Simulation summary

Crystal, Symmetry, Method, Result, observed
MnPRb, "P4/nmm, no. 129", PBE, maximum atomic magnetic moment μ_max 2.89 Bohr magnetons; μ0M 0.00 T; abs((N_↑ − N_↓)/(N_↑ + N_↓)) at EF 0.0 %; energy advantage of parallel spin alignment over the best alternative arrangement -97 meV per magnetic atom, -
AlCrCu2O4, "P-3m1, no. 164", r2SCAN+U, maximum atomic magnetic moment μ_max 2.40 Bohr magnetons; μ0M 0.00 T; energy advantage of parallel spin alignment over the best alternative arrangement -32 meV per magnetic atom, -
CuF4Rb, "P4/mbm, no. 127", PBE, maximum atomic magnetic moment μ_max 0.73 Bohr magnetons; μ0M 0.00 T; energy advantage of parallel spin alignment over the best alternative arrangement -55 meV per magnetic atom, -
perovskite europium titanate, "Pm-3m, no. 221", PBE, maximum atomic magnetic moment μ_max 6.63 Bohr magnetons; μ0M 0.00 T; abs((N_↑ − N_↓)/(N_↑ + N_↓)) at EF 0.0 %; energy advantage of parallel spin alignment over the best alternative arrangement -5 meV per magnetic atom, "EuTiO3 (perovskite, slightly tetragonal at low temperature, I4/mcm): saturation moment per atom = 1.346 μB (powder, SQUID magnetometry)"
MnPdCl6, R-3, r2SCAN+U, maximum atomic magnetic moment μ_max 4.40 Bohr magnetons; μ0M 0.00 T; energy advantage of parallel spin alignment over the best alternative arrangement -14 meV per magnetic atom, -
AlFeSc2, "Fm-3m, no. 225", r2SCAN, maximum atomic magnetic moment μ_max 2.75 Bohr magnetons; μ0M 0.00 T; abs((N_↑ − N_↓)/(N_↑ + N_↓)) at EF 0.0 %; energy advantage of parallel spin alignment over the best alternative arrangement -69.3 meV per magnetic atom, -
Na2Mn(SO4)F2, C2221, r2SCAN, maximum atomic magnetic moment μ_max 4.24 Bohr magnetons; μ0M 0.00 T; energy advantage of parallel spin alignment over the best alternative arrangement -4 meV per magnetic atom, -
AsFe2O8P, "P1, no. 1", r2SCAN+U, maximum atomic magnetic moment μ_max 3.85 Bohr magnetons; μ0M 0.00 T; energy advantage of parallel spin alignment over the best alternative arrangement -13 meV per magnetic atom, -